First-principles data

compound; space group; method; predicted lowest Ce³⁺ 4f → 5d excitation energy [eV]
H2 La1 Na3 O2; Pmma, #51; PBEsol ΔSCF, scaled to measurement; 2.49